We ran DFT-PBEsol on Ir (iridium) and found that its average volume per atom is 14.0 Å³ per atom. As measured, Ir (Fm-3m) has a volume of 14.15 Å³/atom (diffraction).

We ran PET-OMAD-S (machine-learned potential) on TiC (space group P63mc) and found that its average volume per atom is 11.7 Å³ per atom. Experiment gives TiC (Fm-3m) a volume of 10.13 Å³/atom (diffraction).

When PbGeTi2O6 (space group I4mm) is calculated with PBE+U, the average volume per atom is 14.0 Å³ per atom.

We ran DFT (LDA) on B1 lanthanum arsenide (under an applied pressure of 1 GPa) and found that its average volume per atom is 27.5 Å³ per atom. Experiment gives LaAs (Fm-3m) at ambient pressure a volume of 28.72 Å³/atom (diffraction).

When ordered SnS0.5Se0.5 (space group Amm2, no. 38) is calculated with rev-vdW-DF2, the average volume per atom is 25.4 Å³ per atom.

We ran PBE+D4 on wurtzite AlN (space group P63mc) (+1.5% biaxial strain in the (0001) plane) and found that its average volume per atom is 10.6 Å³ per atom. Measurements on unstrained AlN (P63mc) find a volume of 10.43 Å³/atom (diffraction).

When In2ScAlO6 (space group P4/mmm) is calculated with MACE-MPA-0 (machine-learned potential), the average volume per atom is 12.0 Å³ per atom.

When Ge2SiN4 (space group P21/m, no. 11) (uniaxial strain ε = +2% along [001]) is calculated with DFT-PBE, the average volume per atom is 12.1 Å³ per atom.

When IrRu (space group P-6m2, no. 187) ((0001) in-plane biaxial strain of -2%) is calculated with r2SCAN+rVV10, the average volume per atom is 13.4 Å³ per atom.

We ran DFT-PBE on rock-salt indium nitride ((001) in-plane biaxial strain of -1.5%) and found that its average volume per atom is 13.0 Å³ per atom. As measured, unstrained InN (P63mc) has a volume of 15.39 Å³/atom (diffraction).

When MgSiO3 (magnesium metasilicate) (space group R3c, no. 161) (uniaxial strain ε = +3% along [0001]) is calculated with rigid-ion Morse (force field), the average volume per atom is 9.1 Å³ per atom. In the lab, unstrained MgSiO3 (Pbca) shows a volume of 10.41 Å³/atom (diffraction).

When Ni3FeB4 (space group Pm, no. 6) is calculated with DFT-PBEsol, the average volume per atom is 7.8 Å³ per atom.